First-principles data

Task: estimate the DFT (PBEsol) result for Hf₃SiO₈ [I4̄2m] (remark: doubtful: two programs disagree under PBEsol).
Answer: formation energy per atom -3.36 eV atom⁻¹

Q: What does PBEsol+D3(BJ) give for rock-salt CaO [Fm3̄m]?
A: The V/N is 13.2 Å3/atom.
In experiments on it, the volume is 13.92 Å³/atom (298 K, diffraction).

Task: estimate the optB88-vdW result for Hf₃TaRh₄ [Cm].
Answer: D(E) averaged from about 0.4 eV below to about 0.4 eV above EF 0.642 states/eV per atom

Q: What does HSE06 hybrid DFT give for Sc₂NbZn [P4/mmm]?
A: The wavenumber of the lowest-lying optical phonon at the Brillouin zone centre (negative if imaginary) is 130.2 cm⁻¹.